Calculated properties

With HSE12s, we obtain for Mn3Ir3Co3Pb2Si [Imm2] a total magnetic moment per atom of 1.48 μ_B/atom.
With r2SCAN meta-GGA, we obtain for Zn at the In position (ZnIn) in delafossite AgInO$_2$ (1 in 7) a maximum spin magnetic moment on a single atom of 0.074 μB.
Calculations on Ru at the Al position (RuAl) (site 1 of 3) in ZrGa2-type TiAl$_2$ (4.17% Ru) with v2-sregTM yield a mean density of states in a window of roughly ±0.4 eV centred on E$_F$ of 0.545 states/eV per atom.
Calculations on Co$_2$Sn$_3$ [P6$_3$/mmc] with SevenNet-l3i5 (machine-learned potential) yield a Hill shear modulus of 30.97 GPa, a VRH-averaged elastic modulus E of 84.53 GPa, an elastic stiffness constant C$_{11}$ of 141.9 GPa, an elastic stiffness constant C$_{12}$ of 89.77 GPa, an elastic stiffness constant C$_{13}$ of 84.39 GPa and an elastic stiffness constant C$_{33}$ of 135.9 GPa.
Calculations on TiSiC$_2$ (110) [Pmc2$_1$] (11.4 Å film) with HSE06 hybrid DFT yield a surface energy of 1.95 J m-2.
Calculations on Ca$_2$NF [Fd$\bar{3}$m] with PET-MAD-S 1.6 (machine-learned potential) yield a formation enthalpy of -2.28 eV per atom.
With HSE06 hybrid DFT, we obtain for Na$_4$In$_4$As$_3$P [P1] a formation enthalpy of -0.42 eV per atom.
Calculations on the neutral O interstitial (O$_{\mathrm{i}}$) in Cu$_2$Cr$_3$SbSe$_8$ [R$\bar{3}$m] (28-atom cell) with MS1 yield a mean density of states in a window of roughly ±0.4 eV centred on E$_F$ of 0.246 states/eV per atom, a spin polarization near E$_F$ of 17.18 %, a net magnetic moment of the simulation cell (spin only) of 16.98 μB and a maximum spin magnetic moment on a single atom of 2.924 μB.
With HSE06 hybrid DFT, we obtain for CsYbS$_2$ (11$\bar{2}$0) [R$\bar{3}$m] (4.0 Å film) (remark: 4f levels left out) a conduction band minimum below the vacuum level of 1.74 eV.
Calculations on Te$_5$S [P1] with HSE06+D3(BJ) (remark: doubtful: the cell and its end members may not have kept one structure) yield an alloy formation energy referenced to the P3221 phases of sulfur and tellurium of 37.66 meV atom⁻¹.
Calculations on Sb substituting for Sn in SiSn [F-43m] (1 in 16) with r2SCAN meta-GGA yield a lattice parameter a of 6.029 Å, an average distance from the dopant site to its 4 nearest neighbors of 2.645 Å and a change in cell volume per atom of 0.669 %.
With BLYP, we obtain for Ta$_3$NbAs$_2$P$_2$ [Cm] (remark: doubtful: it includes the strain energy of another functional's geometry) a Nb$_2$AsP–Ta$_2$AsP mixing energy (Cm endmembers as reference) of 1.163 meV atom⁻¹.
Calculations on KFeAlH6 [C2] with mBJ yield an electron effective mass of 1.79 mₑ.
Calculations on Rb$_2$CaZn$_2$Se$_4$ [C2/m] with DFT (PBEsol) yield a formation enthalpy of -1.18 eV per atom.
With r2SCAN meta-GGA, we obtain for Cu$_4$Zn$_3$Al$_2$ (10$\bar{1}$0) [P$\bar{3}$m1] (10.8 Å film) a vacuum work function of 4.53 eV.
With HSE03, we obtain for Br at the Te position (BrTe) (site 1 of 2) in La$_8$PtAs$_3$Te$_4$ [R$\bar{3}$m] (1 in 8) a mean density of states in a window of roughly ±0.4 eV centred on E$_F$ of 0.548 states/eV per atom.
Calculations on SrMgPdGe2 [I-4m2] with SCAN+rVV10 (remark: doubtful: it includes the strain energy of another functional's geometry) yield a formation enthalpy of -0.68 eV per atom.
Calculations on a neutral Ru vacancy (8-fold site) in Ru3CoAl4 [P4/mmm] (32-atom cell) with r2SCAN meta-GGA yield an average outward displacement of the defect's nearest neighbors of -0.009 Å and a largest displacement of a host atom of 0.026 Å.
With DFT (PBEsol), we obtain for CuCoS$_2$ [R$\bar{3}$m] a wavenumber of the lowest-lying optical phonon at the Brillouin zone centre (negative if imaginary) of 95.39 cm⁻¹.
With LDA+U, we obtain for Ba2CoWO6 [Fm-3m] a mean density of states in a window of roughly ±0.4 eV centred on E$_F$ of 0.312 states/eV per atom, a spin polarization near E$_F$ of -99.94 % and a maximum spin magnetic moment on a single atom of 2.666 μB. Measurements on it find an ordered moment of 2 μB (for Co, at 2 K, by neutron diffraction, on a powder).
Calculations on neutral Ni on the Sn site (NiSn) (site 3 of 3) in Sr$_2$PdNi$_3$Sn$_4$ [P$\bar{4}$m2] (30-atom cell, from the pure elements) with AM05 (remark: doubtful: it includes the strain energy of another functional's geometry) yield a defect formation enthalpy ΔH$_f$ of 2.17 eV.
Calculations on Y$_3$AlInN$_5$ [Imm2] with DFT (PBEsol) (remark: doubtful) yield an average electronic part of the relative permittivity of 9.642 and an orientationally averaged refractive index in the long-wavelength limit of 3.105.
Calculations on a neutral missing Cs atom (VCs) (6-fold site) in Cs$_3$GeF$_7$ [P4/mbm] (44-atom cell) with r2SCAN meta-GGA yield a net magnetic moment of the simulation cell (spin only) of 1 μB and a maximum spin magnetic moment on a single atom of 0.314 μB.
With HSE06 hybrid DFT, we obtain for Ba$_2$HfZrF$_{12}$ [C222] a formation enthalpy of -4.06 eV per atom.